Zn2GeO4 in I-42d (no spin) was studied in r²SCAN+U, where its volume equals 12.0 Å³/atom. Measurements on Zn2GeO4 (R-3) find a volume of 13.41 Å³/atom (diffraction).

Within DFT-r2SCAN, barium carbide in No. 166 is found to have a volume of 19.3 Å³/atom.

SrMnO2(SO4) in No. 2 was studied in r²SCAN+U, where its volume equals 12.8 Å³/atom.

Within DFT-r2SCAN, Co2In2Si3 in No. 164 is found to have a volume of 16.1 Å³/atom.

Within r²SCAN+U+rVV10, iron(III) tantalate in No. 13 is found to have a volume of 11.0 Å³/atom.

CaLa3Mg5 in P4/nmm was studied in DFT-r2SCAN, where its volume equals 30.4 Å³/atom.

Within r²SCAN+rVV10, AuBO2 in P21/c (no spin) is found to have a volume of 13.0 Å³/atom.

Within r²SCAN+rVV10, HgBe4Se5 in No. 4 is found to have a volume of 19.0 Å³/atom.

Within r²SCAN+rVV10, Cd4As2IBr in I-42m is found to have a volume of 31.7 Å³/atom.

6R-CaGe2 in R-3m was studied in DFT-r2SCAN, where its volume equals 23.4 Å³/atom.

Cu3Zn2Ga3S8 in No. 81 was studied in DFT-r2SCAN, where its volume equals 18.8 Å³/atom.

Within DFT-r2SCAN, ScIn3O6 in No. 73 is found to have a volume of 12.8 Å³/atom.